First-principles data

compound	space group	case	theory	result	measured
TiMoPt₄Ag₂	#115	-	EAM (force field)	elastic stiffness c44 65.53 GPa; Poisson's ratio (Hill) 0.391; polycrystalline longitudinal sound velocity 4.021 km/s; S-wave velocity of the polycrystalline material 1.703 km/s; θD from elastic constants 229.2 K	-
RbKNaBi	P63mc	-	LDA	elastic stiffness c44 7.36 GPa; Poisson's ratio (Hill) 0.252; polycrystalline longitudinal sound velocity 2.637 km/s; S-wave velocity of the polycrystalline material 1.519 km/s; θD from elastic constants 149.4 K	-
VSi3C4	R3m	-	SevenNet-l3i5 (machine-learned potential)	elastic stiffness c44 50.06 GPa; Poisson's ratio (Hill) 0.332; polycrystalline longitudinal sound velocity 9.280 km/s; S-wave velocity of the polycrystalline material 4.659 km/s; θD from elastic constants 706.0 K	-
SrMg₄Ge₃	#123	-	SevenNet-0 (machine-learned potential)	elastic stiffness c44 18.85 GPa; Poisson's ratio (Hill) 0.324; polycrystalline longitudinal sound velocity 4.460 km/s; S-wave velocity of the polycrystalline material 2.277 km/s; θD from elastic constants 266.9 K	-
V₃Si₅C₈	#156	-	MACE-MPA-0 (machine-learned potential)	elastic stiffness c44 70.27 GPa; Poisson's ratio (Hill) 0.292; polycrystalline longitudinal sound velocity 8.975 km/s; S-wave velocity of the polycrystalline material 4.861 km/s; θD from elastic constants 726.6 K	-
Fe₃IrN	#221	-	PBEsol	elastic stiffness c44 115.9 GPa; maximum atom-resolved spin moment 2.183 Bohr magnetons; Poisson's ratio (Hill) 0.275; polycrystalline longitudinal sound velocity 5.883 km/s; S-wave velocity of the polycrystalline material 3.278 km/s; θD from elastic constants 493.3 K	-
Pb₄SSe₂Te	#123	-	SG4	elastic stiffness c44 14.51 GPa; Poisson's ratio (Hill) 0.275; polycrystalline longitudinal sound velocity 3.282 km/s; S-wave velocity of the polycrystalline material 1.829 km/s; θD from elastic constants 197.8 K	-
Ir₂CoRuSi₂	#156	-	PET-OMat-S (machine-learned potential)	elastic stiffness c44 98.98 GPa; Poisson's ratio (Hill) 0.329; polycrystalline longitudinal sound velocity 5.259 km/s; S-wave velocity of the polycrystalline material 2.656 km/s; θD from elastic constants 375.3 K	-
Cd₂HgZn₂Te₅	#119	-	PET-MAD-S 1.6+D3(BJ) (machine-learned potential)	elastic stiffness c44 22.98 GPa; Poisson's ratio (Hill) 0.330; polycrystalline longitudinal sound velocity 3.264 km/s; S-wave velocity of the polycrystalline material 1.644 km/s; θD from elastic constants 173.2 K	-
Ti₂Fe₂Rh₂InAl	#115	-	PET-OMat-S (machine-learned potential)	elastic stiffness c44 99.49 GPa; Poisson's ratio (Hill) 0.273; polycrystalline longitudinal sound velocity 6.084 km/s; S-wave velocity of the polycrystalline material 3.398 km/s; θD from elastic constants 466.3 K	-
VScO₃	#194	-	MACE-MPA-0 (machine-learned potential)	elastic stiffness c44 58.93 GPa; Poisson's ratio (Hill) 0.375; polycrystalline longitudinal sound velocity 7.304 km/s; S-wave velocity of the polycrystalline material 3.267 km/s; θD from elastic constants 479.2 K	-
Y₃O₂	#166	-	PBEsol	elastic stiffness c44 42.49 GPa; Poisson's ratio (Hill) 0.282; polycrystalline longitudinal sound velocity 5.487 km/s; S-wave velocity of the polycrystalline material 3.021 km/s; θD from elastic constants 387.6 K	-
K₂TeO₄	#139	-	SevenNet-0 (machine-learned potential)	elastic stiffness c44 22.17 GPa; Poisson's ratio (Hill) 0.241; polycrystalline longitudinal sound velocity 5.315 km/s; S-wave velocity of the polycrystalline material 3.106 km/s; θD from elastic constants 410.0 K	-
LiNbRhIn	#216	-	r2SCAN	elastic stiffness c44 91.07 GPa; Poisson's ratio (Hill) 0.297; polycrystalline longitudinal sound velocity 5.377 km/s; S-wave velocity of the polycrystalline material 2.887 km/s; θD from elastic constants 383.2 K	-
MgCdZn₄O₆	#143	-	MACE-MPA-0 (machine-learned potential)	elastic stiffness c44 30.37 GPa; Poisson's ratio (Hill) 0.366; polycrystalline longitudinal sound velocity 5.524 km/s; S-wave velocity of the polycrystalline material 2.540 km/s; θD from elastic constants 362.2 K	-
Ge₂SnSSe₂	#164	-	PET-MAD-S 1.6 (machine-learned potential)	elastic stiffness c44 49.86 GPa; Poisson's ratio (Hill) 0.253; polycrystalline longitudinal sound velocity 4.338 km/s; S-wave velocity of the polycrystalline material 2.494 km/s; θD from elastic constants 289.3 K	-
Ti8NiHg3	P4/mmm	-	PET-OMat-S (machine-learned potential)	elastic stiffness c44 75.13 GPa; Poisson's ratio (Hill) 0.336; polycrystalline longitudinal sound velocity 4.392 km/s; S-wave velocity of the polycrystalline material 2.182 km/s; θD from elastic constants 280.8 K	-
LuRu	Pm-3m	on the lattice of ScRu	r2SCAN	elastic stiffness c44 77.13 GPa; Poisson's ratio (Hill) 0.327; polycrystalline longitudinal sound velocity 4.814 km/s; S-wave velocity of the polycrystalline material 2.442 km/s; θD from elastic constants 320.8 K	-
Zn₃CdS₂Se₂	#166	-	MACE-MPA-0 (machine-learned potential)	elastic stiffness c44 31.30 GPa; Poisson's ratio (Hill) 0.362; polycrystalline longitudinal sound velocity 4.168 km/s; S-wave velocity of the polycrystalline material 1.940 km/s; θD from elastic constants 243.8 K	-
Sr₄Hf₃RuO₁₂	#123	-	SevenNet-0 (machine-learned potential)	elastic stiffness c44 68.34 GPa; Poisson's ratio (Hill) 0.279; polycrystalline longitudinal sound velocity 6.228 km/s; S-wave velocity of the polycrystalline material 3.449 km/s; θD from elastic constants 476.4 K	-
Sc₂In₂GaN₅	#160	-	PET-OMat-S (machine-learned potential)	elastic stiffness c44 77.19 GPa; Poisson's ratio (Hill) 0.291; polycrystalline longitudinal sound velocity 6.671 km/s; S-wave velocity of the polycrystalline material 3.619 km/s; θD from elastic constants 528.3 K	-
Pb₂Lu₂O₅	#123	on the lattice of Ba2Lu2O5	r2SCAN	elastic stiffness c44 22.96 GPa	-
Rh₃Al₄	#166	-	SevenNet-l3i5 (machine-learned potential)	elastic stiffness c44 28.66 GPa; Poisson's ratio (Hill) 0.378; polycrystalline longitudinal sound velocity 5.697 km/s; S-wave velocity of the polycrystalline material 2.525 km/s; θD from elastic constants 344.0 K	-
Rh	-	-	LDA	elastic stiffness c44 228.1 GPa; Poisson's ratio (Hill) 0.264; polycrystalline longitudinal sound velocity 6.726 km/s; S-wave velocity of the polycrystalline material 3.810 km/s; θD from elastic constants 532.0 K	C44 184.1 GPa (single crystal, 300 K), Poisson's ratio 0.26 (fcc, 298 K, annealed), longitudinal speed of sound 6.19 km/s (fcc, 293 K), transverse speed of sound 3470 m/s, or 3.47 km/s, Debye temperature 480 K (0 K)